First-principles data

Crystal & Symmetry & System & measured & Functional & Remark & Result \\
\hline
bridgmanite (magnesium metasilicate) & - & point defect Br$_\text{O}$ (4-fold site), 1/24 substitution & undoped MgSiO3 (enstatite, Pbca): band gap 8.8 eV (300 K, normal-incidence specular reflectance) & DD-r2SCANH & - & theoretical widest DOS gap near the Fermi level E$_F$ 5.896 eV; theoretical E$_{gap}$ (HOMO-LUMO) 2.164 eV; total spin magnetic moment of the cell 1 μB; highest spin magnetic moment among all atomic sites 0.109 μB \\
orthorhombic In$_8$PAs$_6$Sb & Fmm2 & neutral point defect Vac$_\text{In}$ (next to 4 As), 32 atoms per supercell & - & HSE06 hybrid DFT & - & theoretical widest DOS gap near the Fermi level E$_F$ 0.456 eV; theoretical E$_{gap}$ (HOMO-LUMO) 0.000 eV \\
orthorhombic TaCa$_3$N$_3$ & Cmcm & neutral point defect Ar$_\text{i}$, 28 atoms per supercell & - & DD-r2SCANH+SOC & - & theoretical widest DOS gap near the Fermi level E$_F$ 1.385 eV; theoretical E$_{gap}$ (HOMO-LUMO) 1.385 eV \\
triclinic Al$_7$P$_3$As$_4$ & P1 & point defect Ge$_\text{As}$ (site 4 of 4), 1/8 substitution & - & r2SCAN meta-GGA & - & theoretical widest DOS gap near the Fermi level E$_F$ 1.190 eV; theoretical E$_{gap}$ (HOMO-LUMO) 0.000 eV \\
trigonal CdMgSTe & P3m1 & - & - & HSE06 hybrid DFT & - & theoretical widest DOS gap near the Fermi level E$_F$ 1.303 eV; theoretical E$_{gap}$ (HOMO-LUMO) 1.303 eV \\
rhombohedral bismuth(III) telluride & - & point defect Ru$_\text{Bi}$, 1/14 substitution & undoped Bi2Te3 (rhombohedral tetradymite, R-3m): band gap 0.13 eV (earlier experiments) & HSE06 hybrid DFT & - & theoretical widest DOS gap near the Fermi level E$_F$ 0.662 eV; theoretical E$_{gap}$ (HOMO-LUMO) 0.000 eV \\
tetragonal ordered Cd$_{0.625}$Hg$_{0.375}$Te & P-4 & - & - & HSE06 hybrid DFT & - & theoretical widest DOS gap near the Fermi level E$_F$ 0.881 eV; theoretical E$_{gap}$ (HOMO-LUMO) 0.881 eV \\
tetragonal AlAgSiSe$_4$ & I-4 & point defect Mn$_\text{Ag}$, 1/5 substitution & - & HISS & - & theoretical widest DOS gap near the Fermi level E$_F$ 2.691 eV; theoretical E$_{gap}$ (HOMO-LUMO) 0.488 eV; total spin magnetic moment of the cell 4 μB; highest spin magnetic moment among all atomic sites 4.066 μB \\
monoclinic SnGe$_4$S$_2$Te$_3$ & Cm & neutral point defect Vac$_\text{Te}$ (site 3 of 3), 30 atoms per supercell & - & HSE06 hybrid DFT & - & theoretical widest DOS gap near the Fermi level E$_F$ 0.558 eV; theoretical E$_{gap}$ (HOMO-LUMO) 0.558 eV \\
β-silicon nitride & P6$_3$/m & point defect Zn$_\text{Si}$, 1/12 substitution & undoped Si3N4 (amorphous): band gap 5.0 eV (stoichiometric) & HSE06 hybrid DFT & - & theoretical widest DOS gap near the Fermi level E$_F$ 3.978 eV; theoretical E$_{gap}$ (HOMO-LUMO) 0.093 eV; total spin magnetic moment of the cell 1.998 μB; highest spin magnetic moment among all atomic sites 0.510 μB \\
bromide of Millon's base (Hg$_2$NBr) & - & point defect Se$_\text{Br}$ (6-fold site), 1/8 substitution & - & DD-PBE0 & - & theoretical widest DOS gap near the Fermi level E$_F$ 1.574 eV; theoretical E$_{gap}$ (HOMO-LUMO) 1.574 eV; total spin magnetic moment of the cell 1 μB; highest spin magnetic moment among all atomic sites 0.860 μB \\
Ag2In2SSe3 & C2 & Sb substituting for S, 1 in 4 & - & HSE06 hybrid DFT & - & theoretical widest DOS gap near the Fermi level E$_F$ 0.412 eV; theoretical E$_{gap}$ (HOMO-LUMO) 0.000 eV \\
tetragonal Al$_2$CoS$_4$ & I4$_1$/amd & point defect Ge$_\text{Al}$, 1/8 substitution & - & HISS & not the ground state; doubtful: the moment doesn't fit the electron count, so bands are partly filled on this k-mesh & theoretical widest DOS gap near the Fermi level E$_F$ 1.014 eV; theoretical E$_{gap}$ (HOMO-LUMO) 0.000 eV; total spin magnetic moment of the cell 11.5 μB; highest spin magnetic moment among all atomic sites 2.596 μB \\
monoclinic magnesium sesquicarbide & C2/m & point defect Sn$_\text{Mg}$, 1/24 substitution & - & HSE06 hybrid DFT & - & theoretical widest DOS gap near the Fermi level E$_F$ 1.707 eV; theoretical E$_{gap}$ (HOMO-LUMO) 1.707 eV \\
tetragonal MoLa$_2$O$_5$ & I4/m & point defect Fe$_\text{Mo}$, 1/4 substitution & - & r2SCAN+rVV10 & - & theoretical widest DOS gap near the Fermi level E$_F$ 0.569 eV; theoretical E$_{gap}$ (HOMO-LUMO) 0.000 eV \\
W3MoSe3Te5 & Cm & Bi substituting for Se (site 3 of 3), 1 in 6 & - & r2SCAN+rVV10 & doubtful: the moment doesn't fit the electron count, so bands are partly filled on this k-mesh & theoretical widest DOS gap near the Fermi level E$_F$ 0.516 eV; theoretical E$_{gap}$ (HOMO-LUMO) 0.000 eV \\
chalcopyrite cadmium germanium arsenide & - & - & band gap 0.57 eV & HSE06 hybrid DFT & doubtful & theoretical widest DOS gap near the Fermi level E$_F$ 0.431 eV; theoretical E$_{gap}$ (HOMO-LUMO) 0.431 eV \\
monoclinic ZrBaSiO$_5$ & C2/c & - & - & DFT (PBEsol) & - & theoretical widest DOS gap near the Fermi level E$_F$ 4.039 eV; theoretical E$_{gap}$ (HOMO-LUMO) 4.039 eV \\
rhombohedral BaGe$_7$P$_{12}$ & R-3 & point defect Al$_\text{Ge}$ (6-fold site), 1/14 substitution & undoped BaGe7P12 (R-3): band gap 1.6 eV (powder, diffuse reflectance) & HSE06 hybrid DFT & - & theoretical widest DOS gap near the Fermi level E$_F$ 1.686 eV; theoretical E$_{gap}$ (HOMO-LUMO) 0.000 eV \\
tetragonal NbTaAg$_6$Te$_8$ & P-4m2 & point defect Pb$_\text{Ag}$ (site 1 of 3), 1/12 substitution & - & HSE06 hybrid DFT & doubtful: the k-mesh, or the interpolation on it, may be too coarse & theoretical widest DOS gap near the Fermi level E$_F$ 0.938 eV \\
Zn6STe5 & Pm & - & - & DSH & - & theoretical widest DOS gap near the Fermi level E$_F$ 2.060 eV; theoretical E$_{gap}$ (HOMO-LUMO) 2.060 eV \\
orthorhombic Ga$_3$InPAs$_3$ & Amm2 & - & - & HISS & - & theoretical widest DOS gap near the Fermi level E$_F$ 1.335 eV; theoretical E$_{gap}$ (HOMO-LUMO) 1.335 eV \\
triclinic ordered PbS$_{0.5}$Te$_{0.5}$ & P-1 & point defect Sb$_\text{Pb}$ (next to 4 S and 2 Te), 1/16 substitution & - & TASK & - & theoretical widest DOS gap near the Fermi level E$_F$ 1.260 eV; theoretical E$_{gap}$ (HOMO-LUMO) 0.000 eV \\
SnSiO4 & Cmmm & S substituting for O (3-fold site), 1 in 16 & - & DFT-LDA & - & theoretical widest DOS gap near the Fermi level E$_F$ 1.093 eV; theoretical E$_{gap}$ (HOMO-LUMO) 1.093 eV \\